Computed values

Ta4Co3Ni in Amm2, orthorhombic
functional: vdW-DF-cx
DOS near EF (about ±0.2 eV): 0.884 states/eV per atom

CrHfTaC3 in Imm2
functional: SevenNet-0 (machine-learned potential)
modulus of rigidity (Hill average): 117.5 GPa
E_VRH: 306.8 GPa
Poisson's ratio (Hill): 0.305
vL (polycrystal): 6.104 km/s
S-wave velocity of the polycrystalline material: 3.231 km/s
Debye temperature from elastic wave velocities: 483.5 K

SrMnZnP in P4/nmm, tetragonal
functional: AM05
magnetic moment: 0.34 μB per atom

CH4N2Te in Pnma, orthorhombic
functional: r²SCAN+D3(BJ)
remark: doubtful
harmonic average of the effective mass of holes over crystal directions: 2.016 m₀

IrCuAl2 in Cmme, orthorhombic, at 1.5 GPa
functional: DFT-r2SCAN
largest Ir–ligand distance in the first coordination shell: 3.149 angstrom
volumetric strain: -0.767 %

NiAuIn in Imma, orthorhombic
functional: DFT-r2SCAN
volume per atom: 18.3 A^3/atom

AgCo4 in I4/m, tetragonal
functional: DFT-PBEsol
magnetic moment: 1.31 μB per atom

Pt2CoSi in Fmmm, orthorhombic
functional: PET-OMat-S (machine-learned potential)
modulus of rigidity (Hill average): 69.39 GPa
E_VRH: 187.2 GPa
Poisson's ratio (Hill): 0.349
vL (polycrystal): 4.532 km/s
S-wave velocity of the polycrystalline material: 2.182 km/s
Debye temperature from elastic wave velocities: 306.0 K

Ag4Pt3 in Imm2, orthorhombic
functional: DFT-r2SCAN
remark: doubtful: it includes the strain energy of another functional's geometry
ΔHf: 0.01 eV per atom

CoPd2PtTe6 in R-3, rhombohedral, at 1 GPa
functional: DFT-PBEsol
DOS near EF (about ±0.2 eV): 0.475 states/eV per atom

CeFe3B2 in P6/mmm, hexagonal
functional: DFT-PBEsol
mass per unit volume: 8.506 g cm⁻³
average nearest-neighbour interatomic distance: 2.182 angstrom
unit-cell parameter a: 5.107 angstrom
c-axis length: 2.846 angstrom
average distance from the Fe site to its 4 nearest neighbors: 2.049 angstrom

CrCo3 in Pm-3m, cubic
functional: DFT-r2SCAN
computed band gap Eg: 0.00 eV

Nb8Mn in I4/mmm, tetragonal
functional: DFT-r2SCAN
compression modulus: 184 GPa

C16H15 in P-1, at 1 GPa
functional: optB88-vdW
computed band gap Eg: 1.19 eV

MnFePd3Ni3 in C2/m, monoclinic
functional: SevenNet-0 (machine-learned potential)
lowest zone-centre optic mode frequency (negative when imaginary): 33.04 cm^-1

Y5ScFe2O2 in Amm2
functional: DFT-PBEsol
remark: doubtful
magnetic moment: 0.01 μB per atom

Ru2Co2Cu in I4mm, tetragonal
functional: DFT-r2SCAN
remark: doubtful
compression modulus: 213 GPa

Sc3GaO6 in R3, rhombohedral
functional: SevenNet-l3i5 (machine-learned potential)
volume per atom: 11.5 A^3/atom

Sc2TiCu in P4/mmm, tetragonal
functional: PET-MAD-S 1.6 (machine-learned potential)
volume per atom: 18.9 A^3/atom

Ag2In2GaSn3 in C222, orthorhombic, -1% biaxial strain in the (100) plane
functional: v2-sregTM
DOS near EF (about ±0.2 eV): 0.354 states/eV per atom

SrMgSn2Se4 in Cmmm, orthorhombic, +3% biaxial strain in the (100) plane
functional: DFT-HSE06
computed band gap Eg: 0.00 eV

hexagonal VSi2, +2% uniaxial strain along [0001]
functional: PET-OMat-S (machine-learned potential)
volume per atom: 13.0 A^3/atom
experimental value: unstrained VSi2 (P6422): volume 12.82 Å³/atom (diffraction)

W2Fe3As in P6_3/mmc, hexagonal, spins parallel
functional: PBEsol+SOC
DOS near EF (about ±0.4 eV): 1.181 states/eV per atom
maximum atom-resolved spin moment: 1.114 μ_B
largest magnitude of the atomic orbital moment μL: 0.069 μ_B

Y2CrMoCSi2 in Cm, monoclinic
functional: DFT (LDA)
remark: doubtful: it includes the strain energy of another functional's geometry
ΔHf: -0.62 eV per atom